* orthorhombic Sr2Pb2O3S (Fmm2), neutral missing oxygen atom (site 1 of 2), 32-atom supercell: rev-vdW-DF2 mean outward shift of the defect site's first shell of neighbours 0.087 Å
* SnSi2Ge3 (Imm2), (010) surface, 18.2 Å film, hydrogen-capped: DFT (r2SCAN) distance between the film's outermost nuclei other than H 16.37 Å, shortest distance between two atoms other than H 2.384 Å
* (001) orthorhombic Ta2NbGe6 surface (C222), film thickness 20.4 Å: PET-OMAD-S (machine-learned potential) surface energy 1.8 J/m2
* L11 PtCu, neutral missing platinum atom, 32-atom supercell: DFT-PBE mean outward shift of the defect site's first shell of neighbours -0.049 Å, largest shift of a host atom 0.057 Å
* (11-20) trigonal ZnSiSb2 surface (P3m1), film thickness 4.3 Å: DFT (LDA) electron affinity 4.3 eV
* (001) cubic silicon disulfide surface (Pa-3), film thickness 5.7 Å: revPBE (remark: doubtful: the cells may differ in a second way, such as a distortion that only some of them made, so their differences needn't come from the stated change) ionization energy 5.7 eV
* monoclinic germanium phosphide (C2/m), atomically thin sheet, number of layers: 2: PBE+D3(BJ) cleavage energy 0.6 J/m2
* trigonal Al6As5Sb (P3m1), arsenic-site germanium (site 2 of 5), x_Ge = 20%: DFT-PBEsol (remark: doubtful) net spin moment of the cell 0.125 μB, largest spin moment on one atom 0.041 μB
* (110) orthorhombic BaSrF2Cl2 surface (Imma), film thickness 8.6 Å: DFT-PBE ionization energy 6.5 eV
* tetragonal WO3 (P4/ncc), (100) surface, 10.5 Å film: DFT (r2SCAN) ionization energy 9.0 eV
* PtPd3Ge2Si2 (Pm): DFT-PBEsol (remark: doubtful: it includes the strain energy of another functional's geometry) energy of formation -0.5 eV/atom
* rhombohedral CdZnSeTe (R3m), neutral tellurium-on-selenium antisite, 28-atom supercell, referenced to the pure elements: PBE+D4 (remark: doubtful: it includes the strain energy of another functional's geometry) defect formation energy 0.2 eV
* K2CdZnBi2 (P-6m2), (11-20) surface, 7.2 Å film: DFT (r2SCAN) electron affinity 3.4 eV
* cubic Hf3ZrN4 (Pm-3m): DFT-PBEsol bulk modulus 282 GPa
* tetragonal SrIn2Ag (P4/mmm): MACE-MPA-0 (machine-learned potential) volume 27 Å³/atom
* (11-20) trigonal GaBSb2 surface (P3m1), film thickness 6.0 Å: PBE+D3 work function 4.0 eV
* (001) orthorhombic NbPdSi surface (Pnma), film thickness 7.4 Å: DFT-PBEsol work function 4.3 eV
* (110) zinc-blende gallium arsenide surface (F-43m), film thickness 12.1 Å: vdW-DF-C09 ionization energy 4.9 eV; vs experiment: ionisation energy = 5.47 eV ((110) face)
* BiSbSeTe2, neutral missing tellurium atom (site 4 of 4) in a sheet, 20-atom supercell: DFT-PBEsol (remark: doubtful) ionization energy 4.7 eV
* W2S3Se (P3m1), neutral W-on-Se antisite, 24-atom cell: hybrid DFT (HSE06) (remark: doubtful: the step to a band edge, which was taken from another method's bands, may not hold here) calculated gap between filled and empty levels 0.000 eV
* tin monoxide, atomically thin sheet: hybrid DFT (HSE06) electron affinity 2.6 eV
* (11-20) rhombohedral Ti2Pt2GeSi surface (R3m), film thickness 8.3 Å: DFT-PBEsol mean distance to the nearest neighbour 2.470 Å, distance between the film's outermost nuclei 6.406 Å, shortest distance between two atoms 2.397 Å
* hexagonal EuAg5 (P6/mmm): DFT-PBE net moment 1.2 μB/atom
* trigonal InGaAlN3 (P3m1), nitrogen-site germanium (next to 1 Ga and 3 In), substituted fraction x = 1/18: DFT (r2SCAN) net spin moment of the cell 1 μB, largest spin moment on one atom 0.257 μB